Calculated properties

Al7P4As3 (space group R3m) by DFT (PBE) => cell length a 3.960 Å, c-axis length 67.92 Å
In3Al3P3Sb2As (space group P31m) by DFT (PBE) => cell length a 7.283 Å, c-axis length 7.020 Å, ρ 4.309 g/cm^3, mean nearest-neighbour (NN) spacing 2.555 Å, minimum nearest-neighbour distance 2.501 Å
ordered In0.5Ga0.5S0.25Se0.75 (space group P3m1), substitutional zinc impurity at the gallium site (ZnGa) (site 2 of 2), site fraction 1/8 by PBE+D3 (remark: doubtful: it includes the strain energy of another functional's geometry) => ΔE_sub 0.53 eV
SrTiO3 (strontium titanium oxide) (space group R3m) by DFT (PBE) => V/N 12.3 Å³/atom [lab value: SrTiO3 (Pm-3m): volume = 11.91 Å³/atom (diffraction)]
trigonal Te (space group P3121), (0001) surface, 5.9 Å film by DFT (PBE) => VBM depth below vacuum 5.57 eV [lab value: Te (P3121): ionisation energy = 4.9 eV (photoemission threshold)]
(100)-oriented t-hafnium dioxide surface, film 3.6 angstroms in thickness by DFT (PBE) => conduction band minimum below the vacuum level 2.30 eV [lab value: HfO2 (phase not stated): electron affinity = 2.5 eV]
ZrSnS4 (space group P2/m), sheet, 2-layer by revPBE => conduction band minimum below the vacuum level 6.32 eV
MgS (magnesium sulphide) (space group P63mc), (10-10) face, film 3.4 angstroms in thickness by HSE06@PBE => theoretical Eg^dir 4.689 eV
LaY3N4 (space group Cmmm) by DFT-LDA => theoretical HOMO-LUMO energy gap ΔEHL 0.032 eV
Si2GeO6 (space group C2), substitutional nitrogen impurity at the oxygen site (NO) (site 1 of 3), 4.17% N-doped by DFT (PBE) => cell length a 8.819 Å, cell parameter along the b axis 5.015 Å, c-axis length 5.580 Å, average distance from the dopant site to its 2 nearest neighbors 1.780 Å, relative change in volume per atom 0.579 %
(100)-oriented Nb2CO2Se surface (space group P21), film 16.3 angstroms in thickness by HSE06@PBE => VBM depth below vacuum 6.71 eV
ordered K0.75Na0.25 (space group Fm-3m) by DFT (PBEsol) => ρ 0.964 g/cm^3, mean nearest-neighbour (NN) spacing 4.282 Å, cell length a 9.889 Å, mean nearest-neighbour (NN) distance of potassium for a coordination number of 8 4.282 Å, mean nearest-neighbour (NN) distance of sodium for a coordination number of 8 4.282 Å
Pb2SnTiO6 (space group I4/m), (100) surface, 11.4 Å film by DFT (PBE) => surface energy σ 0.78 J m-2
ordered InAs0.75Sb0.25 (space group P-43m) by DFT (r2SCAN) => HV (empirical estimate) 3.890 GPa, longitudinal sound velocity vl (polycrystalline) 3.966 km/s, polycrystalline shear wave velocity 2.156 km/s, θD from the mean sound velocity 230.0 K
(100)-oriented α-cristobalite silicon dioxide surface (space group P43212), film 5.0 angstroms in thickness by PBE+D3 => surface energy σ 0.84 J m-2 [lab value: SiO2 (amorphous): mean surface energy = 0.259 J/m² (296 K, heat of solution)]
PtNiCuAl3 (space group P4mm) by DFT (PBEsol) => V/N 13.1 Å³/atom
(100)-oriented LaScGe surface (space group I4/mmm), film 4.3 angstroms in thickness by DFT (PBEsol) => E_vac − EF 2.90 eV
(110)-oriented FeCo2Pt surface (space group Pmmm), film 8.4 angstroms in thickness by DFT (PBEsol) => mean density of states in a window of roughly ±0.2 eV centred on EF 0.966 states/eV per atom, spin polarisation of the electronic states near the Fermi level -59.60 %, largest on-site spin moment 2.813 μ_B
SnGeSi (space group C2/m) by DFT (PBEsol) => cell length a 13.70 Å, cell parameter along the b axis 4.172 Å, c-axis length 5.886 Å, ρ 4.788 g/cm^3, mean nearest-neighbour (NN) spacing 2.447 Å, cell angle beta (conventional cell) 115.2 deg
C3Si5 (space group R3m), (11-20) surface, 7.9 Å film by non-SCC DFTB (tight binding) => surface energy σ 1.35 J m-2
FeRu3 (space group P63/mmc), (0001) surface, 4.2 Å film by DFT-LDA (remark: doubtful) => theoretical energy band gap 0.00 eV
(11-20)-oriented Mg3STe2 surface (space group P-3m1), film 10.0 angstroms in thickness by revPBE+D3(BJ) (remark: doubtful: it includes the strain energy of another functional's geometry) => surface energy σ 0.96 J m-2
ordered In0.5Ga0.5S0.5Se0.5 (space group R3m), sheet, 3-layer by PBE+D4 (remark: doubtful) => VBM depth below vacuum 5.83 eV
L10 CuNi (space group P4/mmm) by DFT (PBEsol) (remark: doubtful) => mean density of states in a window of roughly ±0.4 eV centred on EF 1.101 states/eV per atom